Computed values

Q: What does LDA give for XA-type CoFe$_{2}$Si (+3% biaxial strain in the (001) plane, other dimensions held)?
A: The electronic DOS in a window of about ±0.2 eV centered on the Fermi energy is 0.486 states/eV per atom, the average v$_{F}$ is 3.586 10⁵ m/s, the spin polarisation near the Fermi level is 23.28 %, the max. atomic spin moment m$_{s}$ is 2.555 μ_B, the magnetocrystalline anisotropy K per atom (K > 0 for an easy axis) is -0.009 meV atom⁻¹ and the K$_{u}$ is -0.138 MJ/m³.

Q: What does r²SCAN give for Ta$_{2}$BaSe$_{2}$S$_{4}$ (Cm) (at 0.5 GPa)?
A: The m$_{h}$* (harmonic average over directions) is 0.532 mₑ.

Task: estimate the AM05 result for Cs3TaSe4 (I-42m) (remark: doubtful: it includes the strain energy of another functional's geometry).
Answer: E$_{f}$ -1.05 eV atom⁻¹

Q: What does OFR2 give for scheelite-type YVO4 (I41/a) (+1.2% biaxial strain in the (100) plane)?
A: The computed smallest valence-to-conduction band gap at the same k-point is 2.952 eV.
In the lab, unstrained YVO4 (zircon, I41/amd) shows a band gap of 3.8 eV (single crystal, optical absorption and reflectance).

Q: What does GGA-PBEsol give for Cd$_{2}$PdK$_{2}$Cl$_{8}$ (C2/m)?
A: The lowest zone-center optical phonon frequency (negative if imaginary) is -67.07 cm⁻¹.

Task: estimate the rVV10 result for β-acetonitrile (C$_{2}$H$_{3}$N) (Cmc2$_{1}$) (at 1 GPa).
Answer: computed bandgap energy 5.87 eV

Q: What does PBEsol+U give for cubic perovskite NpBaO$_{3}$ (remark: doubtful)?
A: The elastic constant C$_{44}$ is 39.40 GPa, the Poisson's ratio (Voigt–Reuss–Hill average) is 0.334, the polycrystalline longitudinal sound velocity is 4.647 km/s, the v$_{t}$ (polycrystal) is 2.319 km/s and the Debye temperature derived from elastic moduli is 300.4 K.

Q: What does PBE0 give for MoW3Te8 (Imm2) (+2% biaxial strain in the (010) plane)?
A: The computed bandgap energy is 1.68 eV.